First-principles data

WMo2 (Fmmm) (-1.5% biaxial strain in the (001) plane) was studied in SevenNet-l3i5 (machine-learned potential) (remark: without LO-TO splitting), where its highest zone-center phonon equals 224 cm⁻¹.

Within PET-OMat-S (machine-learned potential), rutile tin(IV) oxide (No. 136) (remark: without LO-TO splitting) is found to have a highest zone-center phonon of 704 cm⁻¹. In the lab, it shows a highest zone-centre phonon of 781 cm⁻¹ (Raman).

Within rVV10, boron nitride (No. 187) (ε_biax = +3% in the (0001) plane) (remark: without LO-TO splitting) is found to have a highest zone-center phonon of 1167 cm⁻¹. When unstrained BN (hexagonal, AA' stacking, P63/mmc) is measured, the highest zone-centre phonon is 1366 cm⁻¹ (Raman spectroscopy).

SnSi2Ge3 (No. 44) was studied in GFN1-xTB (tight binding) (remark: without LO-TO splitting), where its highest zone-center phonon equals 351 cm⁻¹.

Hf2SiNb2N5 (No. 71) was studied in SevenNet-0 (machine-learned potential) (remark: without LO-TO splitting), where its highest zone-center phonon equals 574 cm⁻¹.

Within PET-OMat-S (machine-learned potential), Ni2AlGe (No. 225) (keeping the Ni2MnGe lattice) (remark: without LO-TO splitting) is found to have a highest zone-center phonon of 291 cm⁻¹.

Within optB88-vdW, Sb2Te3 (R-3m) (remark: without LO-TO splitting) is found to have a highest zone-center phonon of 157 cm⁻¹. In experiments on it, the highest zone-centre phonon is 165.3 cm⁻¹ (rhombohedral layered tetradymite type, single crystal, 300 K, Raman spectroscopy).

Within DFT (PBEsol), hafnium(IV) oxide (No. 136) (keeping the TiO2 lattice) (remark: without LO-TO splitting) is found to have a highest zone-center phonon of 1023 cm⁻¹. Experiment gives unstrained HfO2 (monoclinic, P21/c) a highest zone-centre phonon of 774 cm⁻¹ (highest Raman-active mode, Raman spectroscopy).

half-Heusler TaFeSb (F-43m) was studied in DFT-LDA (remark: without LO-TO splitting), where its highest zone-center phonon equals 286 cm⁻¹.

Within DFT (PBE), ZrTaGe2 (No. 47) (remark: without LO-TO splitting) is found to have a highest zone-center phonon of 280 cm⁻¹.

Within r2SCAN meta-GGA, delta-AuSn (No. 194) (+2% strain along the [11-20] axis, no transverse cell relaxation) (remark: without LO-TO splitting) is found to have a highest zone-center phonon of 153 cm⁻¹.

NbAl5 (No. 182) (+1.6% strain applied along the [0001] axis) was studied in DFT (PBE) (remark: without LO-TO splitting), where its highest zone-center phonon equals 341 cm⁻¹.

AgAu2Ga (No. 216) was studied in DFT (PBEsol) (remark: without LO-TO splitting), where its highest zone-center phonon equals 135 cm⁻¹.

Within PET-OMat-S (machine-learned potential), Ge3Si (P-4m2) (remark: without LO-TO splitting) is found to have a highest zone-center phonon of 382 cm⁻¹.

Within DFT (PBE), wurtzite indium monoantimonide (remark: without LO-TO splitting) is found to have a highest zone-center phonon of 166 cm⁻¹. In experiments on InSb (F-43m), the highest zone-centre phonon is 179.5 cm⁻¹ (300 K, THz-TDS and far-FTIR reflectivity).

Within DFT (PBEsol), Li2PNO2 (Cmc21) (+2% biaxial strain in the (010) plane) (remark: without LO-TO splitting) is found to have a highest zone-center phonon of 1069 cm⁻¹.